formula  space group  case  method  remark  result  observed
AgCu2Sn  No. 216  at a pressure of 16 GPa  DFT (PBEsol)  -  lattice constant a 6.070 Å; density 10.51 g/cm³; mean distance to the nearest neighbour 2.628 Å; shortest distance from Sn to its first shell of neighbours 2.628 Å; longest distance from Sn to its first shell of neighbours 2.628 Å; change in volume -10.04 %  -
TaZrC2  P4/mmm  -  DFT-LDA  -  density of states within about 0.2 eV of the Fermi level 0.294 states/eV per atom; mean Fermi velocity 7.341 10⁵ m/s  -
neodymium oxyselenide  No. 164  -  DFT (PBEsol)  not the ground state  largest spin moment on one atom 2.874 μB  -
C14 Laves phase TiFe2  -  uniaxial strain ∥ [11-20]: +2%  EAM (force field)  -  energy relative to the unstrained cell 3.607 meV/atom; uniaxial stress, positive in tension 4.252 GPa  -
Sr2TiBiO6  No. 225  -  LAK  -  volume 14 Å³ per atom  -
PbAl2SnO6  No. 155  at a pressure of 7.5 GPa  DFT (PBE)  -  calculated band gap 0.0 eV  -
ordered Sc0.25Al0.75N  No. 221  -  DFT (PBEsol)  -  static permittivity 34  Sc0.25Al0.75N (wurtzite, P63mc): static permittivity = 12.5 (film, along c, impedance spectroscopy)
TiV4Si3  No. 140  +2.4% equibiaxial strain in (001)  MACE-MPA-0 (machine-learned potential)  -  volume 14 Å³ per atom  -
Hf2TaSe6  -  sheet, strained +3.2% along both in-plane axes  MACE-MPA-0 (machine-learned potential)  -  energy relative to the unstrained cell 16.83 meV/atom; mean in-plane stress, positive in tension 2.036 N/m  -
theta-TaN  P-6m2  +3% biaxial strain in the (0001) plane  DFT (PBE)  -  density of states within about 0.2 eV of the Fermi level 0.040 states/eV per atom; energy relative to the unstrained cell 44.76 meV/atom; mean in-plane stress, positive in tension 20.75 GPa  -
rhombohedral BaTiO3  R3m  -0.5% uniaxial strain along [0001]  DFT-LDA  -  calculated band gap 2.5 eV  unstrained BaTiO3 (P4mm): band gap = 3.3 eV
ordered PbS0.6Se0.4  No. 166  +1.5% equibiaxial strain in (0001)  DFT (PBEsol)  -  volume 27 Å³ per atom  -
Fe6AgSn4  R-3m  -  PET-OMat-S (machine-learned potential)  without LO-TO splitting  top optical phonon 246 cm⁻¹  -
TaP  I41md  on the lattice of TaAs  WC  -  calculated band gap 0.0 eV  unstrained TaP (I41md): band gap = 0 eV (metallic, no gap)
Pb2BiVO6  Amm2  -  SevenNet-0 (machine-learned potential)  -  volume 18 Å³ per atom  Pb2BiVO6 (Pc): volume = 16.36 Å³/atom (diffraction)
ordered ZnS0.75Se0.25  No. 156  at a pressure of 1.5 GPa  DFT (PBEsol)  -  lattice constant a 3.810 Å; lattice constant c 12.49 Å; density 4.617 g/cm³; mean distance to the nearest neighbour 2.319 Å; shortest distance from S to its first shell of neighbours 2.302 Å; longest distance from S to its first shell of neighbours 2.323 Å  -